NdAuIn3 (No. 107) was studied in PET-OMat-S (machine-learned potential), where its VRH shear modulus G equals 10.92 GPa, its VRH Young's modulus equals 31.07 GPa, its elastic stiffness coefficient c11 equals 82.53 GPa, its elastic stiffness coefficient c12 equals 55.72 GPa, its elastic stiffness coefficient c13 equals 54.48 GPa and its elastic stiffness coefficient c33 equals 112.7 GPa. Within PET-OMAD-S (machine-learned potential), LuBi3Mo4N12 (C2) is found to have a VRH shear modulus G of 43.59 GPa, a VRH Young's modulus of 110.4 GPa, an isotropic Poisson ratio (VRH) of 0.266, a longitudinal wave speed cL in a polycrystal of 4.280 km s⁻¹, a transverse acoustic velocity vT in polycrystalline form of 2.416 km s⁻¹ and a Debye temperature from elastic wave velocities of 324.1 K. Co2Ag2Ru (No. 107) was studied in PET-OMat-S (machine-learned potential), where its VRH shear modulus G equals 53.21 GPa, its VRH Young's modulus equals 141.8 GPa, its elastic stiffness coefficient c11 equals 254.0 GPa, its elastic stiffness coefficient c12 equals 75.49 GPa, its elastic stiffness coefficient c13 equals 111.8 GPa and its elastic stiffness coefficient c33 equals 171.5 GPa. In2Ga2BAs5 (No. 160) was studied in MACE-MPA-0 (machine-learned potential), where its VRH shear modulus G equals 23.72 GPa, its VRH Young's modulus equals 62.98 GPa, its elastic stiffness coefficient c11 equals 97.88 GPa, its elastic stiffness coefficient c12 equals 46.93 GPa, its elastic stiffness coefficient c13 equals 35.71 GPa and its elastic stiffness coefficient c33 equals 116.0 GPa. Experimentally, ZnAl2O4 (Fd-3m) has a Young's modulus of 230 GPa (ceramic). Experimentally, ZnAl2O4 (gahnite, Fd-3m) has a shear modulus of 95.1 GPa (Voigt-Reuss-Hill average, Brillouin scattering). Within MACE-MPA-0 (machine-learned potential), ZnAl2O4 (No. 111) is found to have a VRH shear modulus G of 52.78 GPa, a VRH Young's modulus of 136.7 GPa, an elastic stiffness coefficient c11 of 159.3 GPa, an elastic stiffness coefficient c12 of 111.0 GPa, an elastic stiffness coefficient c13 of 81.36 GPa and an elastic stiffness coefficient c33 of 144.2 GPa. HfAgCuAl (F-43m) was studied in PET-OMat-S (machine-learned potential), where its VRH shear modulus G equals 27.47 GPa, its VRH Young's modulus equals 76.82 GPa, its elastic stiffness coefficient c11 equals 142.5 GPa, its elastic stiffness coefficient c12 equals 117.1 GPa, its elastic stiffness coefficient c44 equals 45.81 GPa and its isotropic Poisson ratio (VRH) equals 0.398. Within SevenNet-0 (machine-learned potential), Ga5Al3N4P4 (R3m) is found to have a VRH shear modulus G of 40.36 GPa, a VRH Young's modulus of 106.8 GPa, an elastic stiffness coefficient c11 of 134.9 GPa, an elastic stiffness coefficient c12 of 62.27 GPa, an elastic stiffness coefficient c13 of 77.80 GPa and an elastic stiffness coefficient c33 of 238.7 GPa. Within MACE-MPA-0 (machine-learned potential), Li2BaSnSTeSe2 (No. 8) is found to have a VRH shear modulus G of 14.04 GPa, a VRH Young's modulus of 35.98 GPa, an isotropic Poisson ratio (VRH) of 0.281, a longitudinal wave speed cL in a polycrystal of 3.295 km s⁻¹, a transverse acoustic velocity vT in polycrystalline form of 1.817 km s⁻¹ and a Debye temperature from elastic wave velocities of 197.0 K. Within MACE-MPA-0 (machine-learned potential), LiTi2PbO6 (No. 15) is found to have a VRH shear modulus G of 32.73 GPa, a VRH Young's modulus of 85.11 GPa, an isotropic Poisson ratio (VRH) of 0.300, a longitudinal wave speed cL in a polycrystal of 4.897 km s⁻¹, a transverse acoustic velocity vT in polycrystalline form of 2.618 km s⁻¹ and a Debye temperature from elastic wave velocities of 360.2 K. MgCdBe2Te4 (No. 156) was studied in N12, where its VRH shear modulus G equals 18.38 GPa, its VRH Young's modulus equals 47.98 GPa, its elastic stiffness coefficient c11 equals 65.77 GPa, its elastic stiffness coefficient c12 equals 24.72 GPa and its elastic stiffness coefficient c13 equals 23.74 GPa. Within MACE-MPA-0 (machine-learned potential), HfTi2P4 (No. 71) is found to have a VRH shear modulus G of 49.42 GPa, a VRH Young's modulus of 132.4 GPa, an isotropic Poisson ratio (VRH) of 0.340, a longitudinal wave speed cL in a polycrystal of 5.769 km s⁻¹, a transverse acoustic velocity vT in polycrystalline form of 2.841 km s⁻¹ and a Debye temperature from elastic wave velocities of 381.5 K. InPS (No. 12) was studied in rev-vdW-DF2, where its VRH shear modulus G equals 12.00 GPa, its VRH Young's modulus equals 30.22 GPa, its isotropic Poisson ratio (VRH) equals 0.259, its longitudinal wave speed cL in a polycrystal equals 3.055 km s⁻¹ and its transverse acoustic velocity vT in polycrystalline form equals 1.742 km s⁻¹. Within rev-vdW-DF2, PtSe2 (P21/c) is found to have a VRH shear modulus G of 21.26 GPa, a VRH Young's modulus of 54.34 GPa and an isotropic Poisson ratio (VRH) of 0.278. Within PET-OMat-S (machine-learned potential), Hf2Ir2Co2InPb (No. 115) is found to have a VRH shear modulus G of 49.62 GPa, a VRH Young's modulus of 132.9 GPa, an elastic stiffness coefficient c11 of 237.2 GPa, an elastic stiffness coefficient c12 of 103.1 GPa, an elastic stiffness coefficient c13 of 105.1 GPa and an elastic stiffness coefficient c33 of 159.2 GPa. Within SevenNet-l3i5 (machine-learned potential), Ba2FeZnN (P4/mmm) (remark: not the ground state) is found to have a VRH shear modulus G of 26.06 GPa, a VRH Young's modulus of 66.32 GPa, an elastic stiffness coefficient c11 of 72.57 GPa, an elastic stiffness coefficient c12 of 18.78 GPa, an elastic stiffness coefficient c13 of 18.44 GPa and an elastic stiffness coefficient c33 of 234.9 GPa. PbAgTeF (No. 129) was studied in r2SCAN, where its VRH shear modulus G equals 19.71 GPa, its VRH Young's modulus equals 52.95 GPa, its elastic stiffness coefficient c11 equals 92.82 GPa, its elastic stiffness coefficient c12 equals 40.46 GPa and its elastic stiffness coefficient c13 equals 45.08 GPa. Within PET-OMAD-S (machine-learned potential), TaP (No. 194) is found to have a VRH shear modulus G of 27.16 GPa, a VRH Young's modulus of 77.21 GPa, an elastic stiffness coefficient c11 of 216.8 GPa, an elastic stiffness coefficient c12 of 215.3 GPa, an elastic stiffness coefficient c13 of 35.91 GPa and an elastic stiffness coefficient c33 of 471.6 GPa. Within PET-OMat-S (machine-learned potential), Y2Cd3Si2 (No. 12) is found to have a VRH shear modulus G of 33.83 GPa, a VRH Young's modulus of 86.61 GPa, an isotropic Poisson ratio (VRH) of 0.280, a longitudinal wave speed cL in a polycrystal of 4.222 km s⁻¹, a transverse acoustic velocity vT in polycrystalline form of 2.333 km s⁻¹ and a Debye temperature from elastic wave velocities of 277.0 K. Nb6Mo5Co (No. 71) was studied in PET-OMat-S (machine-learned potential), where its VRH shear modulus G equals 68.56 GPa, its VRH Young's modulus equals 185.1 GPa, its isotropic Poisson ratio (VRH) equals 0.350, its longitudinal wave speed cL in a polycrystal equals 5.691 km s⁻¹, its transverse acoustic velocity vT in polycrystalline form equals 2.736 km s⁻¹ and its Debye temperature from elastic wave velocities equals 359.3 K. CaTaN2 (I41/amd) was studied in PET-OMAD-S (machine-learned potential), where its VRH shear modulus G equals 121.9 GPa, its VRH Young's modulus equals 306.2 GPa, its elastic stiffness coefficient c11 equals 447.9 GPa, its elastic stiffness coefficient c12 equals 92.58 GPa, its elastic stiffness coefficient c13 equals 84.62 GPa and its elastic stiffness coefficient c33 equals 462.8 GPa. Within PET-OMat-S+D3(BJ) (machine-learned potential), LiTaI6 (No. 12) is found to have a VRH shear modulus G of 10.32 GPa, a VRH Young's modulus of 24.21 GPa and an isotropic Poisson ratio (VRH) of 0.173. In2MnZnF6 (Fm-3m) was studied in MACE-MPA-0 (machine-learned potential), where its VRH shear modulus G equals 27.56 GPa, its VRH Young's modulus equals 72.76 GPa, its elastic stiffness coefficient c11 equals 105.3 GPa, its elastic stiffness coefficient c12 equals 48.36 GPa, its elastic stiffness coefficient c44 equals 26.97 GPa and its isotropic Poisson ratio (VRH) equals 0.320. Within SevenNet-0 (machine-learned potential), IrRh4 (No. 87) is found to have a VRH shear modulus G of 63.45 GPa, a VRH Young's modulus of 175.8 GPa, an elastic stiffness coefficient c11 of 323.3 GPa, an elastic stiffness coefficient c12 of 211.1 GPa, an elastic stiffness coefficient c13 of 231.8 GPa and an elastic stiffness coefficient c33 of 305.4 GPa. Experiment gives Ge (Fd-3m) a shear modulus of 54.8 GPa, a Young's modulus of 131.6 GPa (isotropic aggregate from single-crystal elastic data), a C11 of 129 GPa (cubic, single crystal, 298 K), a C12 of 48 GPa (single crystal, 300 K), a C44 of 67 GPa (single crystal, 293 K, ultrasonic) and a Poisson's ratio of 0.207 (isotropic average of measured elastic constants). Within Tersoff (force field), Ge is found to have a VRH shear modulus G of 57.92 GPa, a VRH Young's modulus of 138.5 GPa, an elastic stiffness coefficient c11 of 138.3 GPa, an elastic stiffness coefficient c12 of 44.65 GPa, an elastic stiffness coefficient c44 of 66.79 GPa and an isotropic Poisson ratio (VRH) of 0.196.